crystal  space group  system  functional  remark  result  observed
ordered ZnTe0.25S0.75(110) slab  No. 215  -  r2SCAN meta-GGA  -  surface energy 0.39 J/m²  -
ZnGaSbTe(010) slab  No. 31  -  r2SCAN+rVV10  -  E_vac − E_VBM 4.77 eV  -
Y7MoNi8Bi8  No. 216  -  r2SCAN meta-GGA  -  compression modulus 86 GPa  -
corundum-type Ti2O3  R-3c  -  HSE06 with spin-orbit coupling  -  calculated bandgap energy 0.40 eV  band gap = 0.1 eV (corundum, earlier experiment)
Mn5Co  Cmmm  -  r2SCAN meta-GGA  -  D_calc 6.80 g/cm^3; decomposition energy ΔEd (compound minus competing phases) 52 meV/atom; energy of cohesion 3.54 eV per atom; DOS at EF 0.66 per eV per atom  -
TaPt6Al  P4/mmm  (112) surface  r2SCAN meta-GGA  -  surface energy 1.88 J/m²  -
TlScZrSe5  Cmcm  light: sun, lifetime: 1, gap: HSE06, bands: semilocal  AMSET (on r2SCAN's bands)  -  electron mobility in the cell 12.2 cm² V⁻¹ s⁻¹; hole mobility in the cell 22.5 cm² V⁻¹ s⁻¹  -
Pd4Si(131) slab  No. 65  -  r2SCAN meta-GGA  -  surface energy 1.51 J/m²  -
Ti9O17  No. 2  -  r2SCAN meta-GGA  -  elastic shear modulus 100 GPa; Young's modulus of elasticity 258 GPa  -
Sc2Zr3Ge4  No. 14  O_i center  r2SCAN meta-GGA  -  binding energy for single-O insertion 4.36 eV; partial atomic volume of a single added O atom 6.4 Å³; change in the cell's net magnetic moment due to a single oxygen interstitial 0.00 μB  -
stannite CuZn2InS4  No. 121  -  r2SCAN meta-GGA  -  compression modulus 76 GPa  -
Rh16Pt7Ge  Cm  dilute Ge solute  r2SCAN meta-GGA  -  dopant solution energy -0.84 eV; dissolution energy per dopant atom at saturation 0.63 eV; dopant relaxation volume -1.1 Å³; dopant–vacancy binding energy 0.15 eV  -
HfZr2N4  Pnma  carriers: holes  HSE06 with spin-orbit coupling where it matters, at 300 K  -  HSE06 hole DOS mass 1.26 m0  -
SrBe3O4  P-62c  (20-23) surface  r2SCAN meta-GGA  -  surface energy 1.31 J/m²  -
CsGeTaS5  No. 2  -  r2SCAN meta-GGA  -  ΔEf -1.01 eV per atom  -
Mg3Pd7As4  C2/m  (010) surface  r2SCAN meta-GGA  -  surface energy 0.87 J/m²  -
Cu15AgGa4(115) slab  No. 123  -  r2SCAN meta-GGA  -  meta-GGA (r2SCAN) adsorption energy for *H -0.347 eV; CO adsorption energy (r2SCAN) -0.94 eV; r²SCAN adsorption energy difference ΔE_H − ΔE_CO 0.60 eV  -
Ra4HfO6  No. 167  -  r2SCAN meta-GGA  -  ΔEf -2.96 eV per atom  -
NaLi2AsO4  No. 31  -  r2SCAN meta-GGA  -  compression modulus 62 GPa  -
Y15CrAu16  Fm-3m  -  r2SCAN meta-GGA  -  ΔEf -0.86 eV per atom  -
Hf5TiN6  No. 12  -  r2SCAN meta-GGA  100% if the elements aren't told apart  relative area of the most exposed facet family in the Wulff construction 67 %  -
Ba3Ge5  No. 63  -  DFT-LDA  -  compression modulus 45 GPa  -
LiN2  No. 194  -  r2SCAN meta-GGA  -  average volume per atom 9.7 Å3/atom  -
CaSe2O5(021) slab  No. 61  -  r2SCAN meta-GGA  -  surface energy 0.49 J/m²  -
Mn3FeS6(11-23) slab  No. 148  -  r2SCAN+rVV10  perhaps lowered by a distortion  surface energy 0.55 J/m²  -
double perovskite Ba2MgWO6  No. 225  -  r2SCAN meta-GGA  -  calculated bandgap energy 3.32 eV  -
scheelite-type BaWO4(001) slab  -  -  band alignment in G0W0 (on r2SCAN's bands)  -  E_vac − E_CBM (G0W0, most stable face) 1.30 eV  -
ScReSi  No. 62  -  r2SCAN meta-GGA  -  magnetic moment per atom 0.00 μB per atom  -
SrAu2Bi4(201) slab  No. 136  -  r2SCAN+rVV10  -  surface energy 0.52 J/m²  -
ordered In0.5Ga1.5O3  No. 2  -  r2SCAN meta-GGA  -  compression modulus 165 GPa  -
La3Sn4(010) slab  No. 63  -  DFT (PBEsol)  -  surface energy 0.75 J/m²  -
Ta11O2  P1  -  r2SCAN meta-GGA  -  ΔEf -0.61 eV per atom  -